Calculated properties

TaNi2 [Fd-3m] by PBEsol -> average volume per atom 12 Å3/atom [lab value: TaNi2 (I4/mmm): volume = 13.11 Å³/atom (diffraction)]
SnPt₄Si₃S₄ [P1, No. 1] by OFR2 -> average volume per atom 17 Å3/atom